{"formula": "B4 magnesium sulfide", "xc": "r²SCAN, at 300 K with vibrations", "V(300 K) from r2SCAN with phonon contributions [Å³/atom]": 22.87, "measured": "MgS (Fm-3m): volume 17.61 Å³/atom (diffraction)"}
{"formula": "orthorhombic AlZn5", "sg": "Cmmm", "xc": "r²SCAN, at 300 K with vibrations", "V(300 K) from r2SCAN with phonon contributions [Å³/atom]": 15.08}
{"formula": "tetragonal Cd3CaGe4P8", "sg": "P-4", "xc": "r²SCAN, at 300 K with vibrations", "V(300 K) from r2SCAN with phonon contributions [Å³/atom]": 23.34}
{"formula": "tetragonal AgLiTe", "sg": "P4/nmm", "xc": "r²SCAN+rVV10, at 300 K with vibrations", "V(300 K) from r2SCAN with phonon contributions [Å³/atom]": 22.48}
{"formula": "rock-salt ZnO", "sg": "Fm-3m", "xc": "r²SCAN, at 300 K with vibrations", "V(300 K) from r2SCAN with phonon contributions [Å³/atom]": 9.87, "measured": "ZnO (P63mc): volume 11.90 Å³/atom (293 K, diffraction)"}
{"formula": "chalcopyrite silver indium sulfide", "sg": "I-42d", "xc": "r²SCAN, at 300 K with vibrations", "V(300 K) from r2SCAN with phonon contributions [Å³/atom]": 24.77, "measured": "volume 24.16 Å³/atom (diffraction)"}
{"formula": "Nb4SnB2S", "sg": "P-6m2", "xc": "r²SCAN, at 300 K with vibrations", "V(300 K) from r2SCAN with phonon contributions [Å³/atom]": 15.47}
{"formula": "anti-K2NiF4-type K4OBr2", "xc": "r²SCAN, at 300 K with vibrations", "V(300 K) from r2SCAN with phonon contributions [Å³/atom]": 32.36, "measured": "volume 31.25 Å³/atom (diffraction)"}